Calculated properties

Within r²SCAN, Ba3CuAg2O6 (space group C2/m) is found to have a density of 6.723 g cm⁻³, a mean nearest-neighbour (NN) spacing of 2.210 Å, an a-axis lattice constant of 9.480 Å, a b lattice parameter of 5.913 Å, a c-axis length of 6.984 Å and a lattice parameter β (conventional cell) of 96.54 deg.
MgTi2Cr (space group P4/mmm) was studied in r²SCAN, where its density equals 4.253 g cm⁻³, its mean nearest-neighbour (NN) spacing equals 2.699 Å, its a-axis lattice constant equals 3.071 Å, its c-axis length equals 7.121 Å and its Cr-site bond length averaged over the 8 nearest neighbours equals 2.574 Å.
BaZrSb2O8 (space group P-3m1) was studied in HSE, where its density equals 4.593 g cm⁻³, its mean nearest-neighbour (NN) spacing equals 1.958 Å, its a-axis lattice constant equals 5.813 Å, its c-axis length equals 7.414 Å and its Sb-site bond length averaged over the 4 nearest neighbours equals 1.859 Å.
ScRh2Cu (space group P4/mmm) was studied in r²SCAN, where its density equals 9.095 g cm⁻³, its mean nearest-neighbour (NN) spacing equals 2.693 Å, its a-axis lattice constant equals 3.973 Å, its c-axis length equals 3.636 Å and its Cu-site bond length averaged over the 12 nearest neighbours equals 2.732 Å.
LaYCu2In6 (space group Amm2) was studied in r²SCAN, where its density equals 7.452 g cm⁻³, its mean nearest-neighbour (NN) spacing equals 2.719 Å, its a-axis lattice constant equals 6.294 Å, its b lattice parameter equals 6.291 Å, its c-axis length equals 11.75 Å and its average nearest-neighbor distance around La (CN = 16) equals 3.536 Å.
Sn2MoS3Te3 (space group P3m1) was studied in r2SCAN+rVV10, where its density equals 5.865 g cm⁻³, its mean nearest-neighbour (NN) spacing equals 2.681 Å, its a-axis lattice constant equals 3.727 Å, its c-axis length equals 19.11 Å and its Mo-site bond length averaged over the 3 nearest neighbours equals 2.448 Å.
Within r²SCAN, BaCa3Zn4Ge4 (space group C2/m) is found to have a density of 4.832 g cm⁻³, a mean nearest-neighbour (NN) spacing of 2.730 Å, an a-axis lattice constant of 18.87 Å, a b lattice parameter of 4.303 Å, a c-axis length of 7.454 Å and a lattice parameter β (conventional cell) of 113.2 deg.
Measurements on ZrPd2 (I4/mmm) find a = 3.426, c = 8.644 Å (MoSi2 type). Within r²SCAN, ZrPd2 (space group I4/mmm) is found to have a density of 9.801 g cm⁻³, a mean nearest-neighbour (NN) spacing of 2.815 Å, an a-axis lattice constant of 3.444 Å, a c-axis length of 8.685 Å and a Zr-site bond length averaged over the 14 nearest neighbours of 3.011 Å.
Within r²SCAN, CsIrO2 (space group P-3m1) is found to have a density of 9.531 g cm⁻³, a mean nearest-neighbour (NN) spacing of 2.348 Å, an a-axis lattice constant of 3.338 Å, a c-axis length of 6.449 Å and an O-site bond length averaged over the 3 nearest neighbours of 2.121 Å.
CaCd2Al2Se6 (space group P1) was studied in r²SCAN, where its density equals 4.131 g cm⁻³, its mean nearest-neighbour (NN) spacing equals 2.473 Å, its a-axis lattice constant equals 7.470 Å, its b lattice parameter equals 7.486 Å, its c-axis length equals 7.745 Å and its Cd-site bond length averaged over the 4 nearest neighbours equals 2.643 Å.
When LaRh2B2C (I4/mmm) is measured, a = 3.896, c = 10.247 Å (polycrystal, powder X-ray diffraction). LaRh2B2C (space group I4/mmm) was studied in r²SCAN, where its density equals 8.078 g cm⁻³, its mean nearest-neighbour (NN) spacing equals 1.948 Å, its a-axis lattice constant equals 3.884 Å, its c-axis length equals 10.31 Å and its Rh-site bond length averaged over the 4 nearest neighbours equals 2.221 Å.
Within GGA-PBEsol, TaNb2Ru2N5 (space group P3m1) is found to have a density of 10.19 g cm⁻³, a mean nearest-neighbour (NN) spacing of 2.157 Å, an a-axis lattice constant of 2.925 Å, a c-axis length of 14.06 Å and a Ru-site bond length averaged over the 6 nearest neighbours of 2.253 Å.